With OFR2, we obtain for chalcopyrite ZnGeAs2 (I-42d) a longitudinal wave velocity v_l of 4.80 km/s, a transverse sound velocity of 2.80 km/s and a T_D of 327 K. In experiments on ZnGeAs2 (I-42d), the transverse speed of sound is 2.73 km/s and the Debye temperature is 263 K (from elastic constants).
With revTPSS, we obtain for β-brass (CuZn) a longitudinal wave velocity v_l of 4.79 km/s, a transverse sound velocity of 2.19 km/s and a T_D of 281 K. Experimentally, it has a Debye temperature of 291 K (calorimetric, specific heat below 4.2 K).